Simulation summary

At the SevenNet-0 (machine-learned potential) level, Sn<sub>2</sub>SiGe<sub>2</sub> (space group R3m) ((0001) in-plane biaxial strain of -2.4%) shows a ΔE vs. the undeformed cell of 5.083 meV/atom and an average in-plane stress (σ<sub>xx</sub> + σ<sub>yy</sub>)/2 (tensile > 0) of -1.187 GPa.
At the DFT-r2SCAN level, AlW<sub>6</sub>Nb (space group P4/mmm) shows a calculated density of 15.83 g/cc, a ⟨d<sub>NN</sub>⟩ of 2.747 Å, a lattice parameter along the a axis of 4.486 Å, a unit cell dimension c of 6.373 Å and an average distance from the Nb site to its 8 nearest neighbors of 2.742 Å.
According to MACE-MPA-0 (machine-learned potential), PbAg<sub>4</sub>Au<sub>4</sub> (space group I4/mmm) has an E<sub>f</sub> of 0.0 eV/atom.
According to HSEsol, Mg<sub>4</sub>KSb<sub>3</sub> (space group R-3m) has a computed energy gap of 1.1 eV.
At the rSCAN level, L12 Ir<sub>3</sub>Hf shows an average DOS within approximately ±0.2 eV of the Fermi level of 0.662 states/eV per atom and a mean Fermi velocity ⟨v<sub>F</sub>⟩ of 5.068 10⁵ m/s.
At the DFT-HSE06 level, Zn<sub>3</sub>PdBa (space group Pm-3m) shows a computed energy gap of 0.0 eV.
At the r2SCAN+D3(BJ) level, AlSiTe<sub>3</sub> (space group C2/m) (using the InSiTe<sub>3</sub> cell parameters) shows a ⟨d<sub>NN</sub>⟩ of 2.561 Å and an average distance from the Al site to its 6 nearest neighbors of 2.882 Å.
According to MACE-MPA-0 (machine-learned potential), titanium carbide (space group P-6m2) (using the WC cell parameters) has a second-order elastic constant C<sub>44</sub> of 27.13 GPa, a VRH Poisson's ratio of 0.409, a v<sub>L</sub> (polycrystal) of 8.526 km s⁻¹, an aggregate shear-wave velocity V<sub>S</sub> of 3.340 km s⁻¹ and a Debye temperature from elastic wave velocities of 519.1 K. Experimentally, unstrained TiC (Fm-3m) has a longitudinal speed of sound of 10.09 km/s (ceramic, 96% dense, pulse-echo ultrasonic), a transverse speed of sound of 6.1 km/s (ceramic, 96% dense, pulse-echo ultrasonic) and a Debye temperature of 935 K (single crystal, 295 K, from elastic constants, ultrasonic coherent pulse/cw velocities along [110]). Experimentally, unstrained TiC (phase not stated) has a Poisson's ratio of 0.19 (near-stoichiometric).
At the DFT-PBEsol level, BaAg2AlSe4 (space group I222) shows an atomic volume of 25 A^3/atom.
According to DFT-HSE06, Sr3PSb (space group Pmmn) has a lattice parameter along the a axis of 4.727 Å, a lattice parameter b of 7.545 Å, a unit cell dimension c of 9.644 Å, a calculated density of 4.013 g/cc and a ⟨d<sub>NN</sub>⟩ of 3.126 Å.
According to DFT-PBEsol, FeNiCu2 (space group I-4m2) (on the lattice of FePtCu2) has an average DOS within approximately ±0.2 eV of the Fermi level of 0.939 states/eV per atom, a mean Fermi velocity ⟨v<sub>F</sub>⟩ of 2.507 10⁵ m/s, a degree of spin polarisation around E<sub>F</sub> of -65.19 %, a highest spin magnetic moment among all atomic sites of 2.913 Bohr magnetons, a magnetocrystalline anisotropy energy (MAE, easy axis positive) of -0.060 meV/atom and a K<sub>u</sub> of -0.773 MJ/m³.
According to DFT-PBEsol, Pt<sub>9</sub>MnZr<sub>2</sub> (space group P4/mmm) has a computed energy gap of 0.0 eV.
According to PET-MAD-S 1.6 (machine-learned potential), In<sub>2</sub>TaTi<sub>3</sub>C<sub>2</sub> (space group P3m1) has a modulus of rigidity (Hill average) of 86.42 GPa, an E<sub>Hill</sub> of 210.5 GPa, a second-order elastic constant C<sub>11</sub> of 247.2 GPa, a second-order elastic constant C<sub>12</sub> of 75.23 GPa, a second-order elastic constant C<sub>13</sub> of 59.41 GPa and a second-order elastic constant C<sub>33</sub> of 237.7 GPa.
According to DFT-r2SCAN, Sr4Hf3O10 (space group I4/mmm) (at 5 GPa) has a computed energy gap of 4.3 eV.
According to DFT-r2SCAN, PtCo<sub>4</sub>Fe (space group F-43m) (using the NbCo<sub>4</sub>Pt cell parameters) has a magnetization M of 1.9 μB/atom.
According to DFT-r2SCAN, GaIn<sub>2</sub>Sc<sub>4</sub>N<sub>7</sub> (space group I4mm) has a lattice parameter along the a axis of 3.208 Å, a unit cell dimension c of 31.56 Å, a calculated density of 5.903 g/cc and a ⟨d<sub>NN</sub>⟩ of 2.191 Å.
According to PBEsol+DMFT, InSnCrF6 (space group P3) has a maximum long-time d-shell magnetic moment in the paramagnetic phase of 2.957 Bohr magnetons and a largest unscreened (instantaneous) d-shell local moment of 3.038 Bohr magnetons.
At the DFT-r2SCAN level, AlNi<sub>5</sub>Mn (space group P4/mmm) (remark: not the ground state; doubtful) shows an E<sub>f</sub> of -0.1 eV/atom.
At the DFT-HSE06 level, orthorhombic strontium molybdate(IV) ((001) in-plane biaxial strain of +1.6%) shows an average DOS within approximately ±0.4 eV of the Fermi level of 0.313 states/eV per atom, a ΔE vs. the undeformed cell of 5.929 meV/atom and an average in-plane stress (σ<sub>xx</sub> + σ<sub>yy</sub>)/2 (tensile > 0) of 4.803 GPa.
According to DFT-HSE06, Al<sub>3</sub>CuNiPdZr<sub>3</sub> (space group P-6) ((11-20) in-plane biaxial strain of +0.75%) has an average DOS within approximately ±0.2 eV of the Fermi level of 0.427 states/eV per atom, a ΔE vs. the undeformed cell of 1.265 meV/atom and an average in-plane stress (σ<sub>xx</sub> + σ<sub>yy</sub>)/2 (tensile > 0) of 1.502 GPa.
At the DFT-r2SCAN level, Sc<sub>2</sub>PSb (space group P6<sub>3</sub>/mmc) (using the Sc<sub>2</sub>PBi cell parameters) shows a second-order elastic constant C<sub>33</sub> of 139.5 GPa, a second-order elastic constant C<sub>44</sub> of 64.59 GPa, a VRH Poisson's ratio of 0.238, a v<sub>L</sub> (polycrystal) of 5.587 km s⁻¹, an aggregate shear-wave velocity V<sub>S</sub> of 3.274 km s⁻¹ and a Debye temperature from elastic wave velocities of 382.1 K.
At the OFR2 level, GaInP<sub>2</sub> (space group Pmm2) shows an E<sub>f</sub> of 0.1 eV/atom.
According to rev-vdW-DF2, Hf<sub>3</sub>SSe<sub>2</sub>Te<sub>3</sub> (space group P3m1) ((0001) in-plane biaxial strain of +0.8%) has a computed energy gap of 0.0 eV.
At the DFT-r2SCAN level, Al<sub>4</sub>Co<sub>3</sub> (space group I4/mmm) (under biaxial strain of +1.5% in the (001) plane, other dimensions fixed) shows a magnetization M of 0.5 μB/atom.